DFT results

Compound & Symmetry & Functional & Calculated smallest direct gap [eV] & lab value \\
\hline
rhombohedral CuO$_{2}$Sc & - & HSE06 & 3.684 & optical gap 3.88 eV (3-layer polytype, powder, UV-vis absorption spectra) \\
La$_{2}$OSe$_{2}$ & No. 36 & HSE06 & 2.929 & - \\